Ag3SbSe3 [R3c]
functional: mTASK
calculated E_gap: 1.6 eV

O2Si [No. 20]
functional: HSE06
calculated E_gap: 7.5 eV
measured: O2Si (quartz, P3121): band gap = 9.0 eV (approximate)

Zn4S3Te [Cm]
functional: HSE06
calculated E_gap: 1.9 eV

As2BGa [No. 115]
functional: HSE06
calculated E_gap: 1.2 eV

RbSe [Immm]
functional: HSE06
calculated E_gap: 2.2 eV

CdO4Rb2Zr [No. 82]
functional: DD-r2SCANH
calculated E_gap: 5.8 eV

AsBeRb [No. 187]
functional: DD-RSH-CAM
calculated E_gap: 1.7 eV

K2PtSe2 [No. 71]
functional: DD-PBE0
calculated E_gap: 2.2 eV

F6LuNaRb2 [No. 87]
functional: HSE06
calculated E_gap: 8.7 eV

Hf5Mg [No. 123]
functional: r2SCAN
calculated E_gap: 0.0 eV

AlGa2N3 [No. 44], +1% biaxial strain in the (001) plane
functional: HSE06
calculated E_gap: 3.7 eV
measured: AlGa2N3 (alloy, P63mc): band gap = 4.09 eV (film, photoluminescence peak)

InSe3Y [No. 11]
functional: WC
calculated E_gap: 1.3 eV

KRb3Pt2H4 [P-4m2], -2.4% uniaxial strain along [100]
functional: HSE06
calculated E_gap: 2.8 eV

CdGaZr4 [No. 97], +2% uniaxial strain along [110]
functional: HSE06
calculated E_gap: 0.0 eV

At5Cs2Li3 [No. 12], +3.6% biaxial strain in the (100) plane
functional: SG4
calculated E_gap: 2.8 eV

Ge2HfO8Zr [No. 119], +1.6% biaxial strain in the (100) plane
functional: DD-r2SCANH
calculated E_gap: 7.2 eV

BBiO4Sr [No. 12], on the lattice of BaBiBO4
functional: M05-2X
calculated E_gap: 7.2 eV

Fr2MgZnI6 [P-3m1]
functional: OFR2
calculated E_gap: 2.3 eV

macedonite (O3PbTi)
functional: HSE06
calculated E_gap: 3.2 eV

KORb [No. 131]
functional: r2SCAN
calculated E_gap: 1.8 eV

Al3As2Bi [No. 156]
functional: TASK
calculated E_gap: 1.1 eV

α-Ti [No. 194], +0.5% biaxial strain in the (10-10) plane
functional: HSE03
calculated E_gap: 0.0 eV
measured: unstrained Ti (P63/mmc): band gap = 0 eV (a metal, no gap)

Pt2Ta5Zr [No. 115]
functional: HSE06
calculated E_gap: 0.0 eV

Al2As6Ga5Sb [No. 160], +3% uniaxial strain along [11-20]
functional: HISS+SOC
calculated E_gap: 0.6 eV

Bi2CaO6Zr [No. 146], at 6 GPa
functional: LDA
calculated E_gap: 3.0 eV

InS [No. 160], -3.6% biaxial strain in the (0001) plane
functional: LDA+SOC
calculated E_gap: 1.2 eV
measured: unstrained InS (orthorhombic, Pnnm): band gap = 2.11 eV (single crystal, 10 K, optical absorption)

Ti2WAl9 [Fmmm]
functional: HSE06
calculated E_gap: 0.0 eV

3R-AgAlO2, at 12 GPa
functional: LC-ωPBE
calculated E_gap: 8.6 eV
measured: AgAlO2 (3-layer polytype, R-3m) at ambient pressure: band gap = 3.2 eV (powder, diffuse reflectance)

GdSc4 [I4/mmm]
functional: HISS
calculated E_gap: 0.0 eV

AlGaInN4Y [No. 6]
functional: TPSS
calculated E_gap: 1.2 eV

Co2InZr [No. 71]
functional: HISS
calculated E_gap: 0.0 eV

BrCl [No. 63], -0.5% biaxial strain in the (100) plane
functional: r2SCAN+D3(BJ)
remark: doubtful: it relaxed to a cell whose proportions differ from the given one's by over 8%
calculated E_gap: 2.0 eV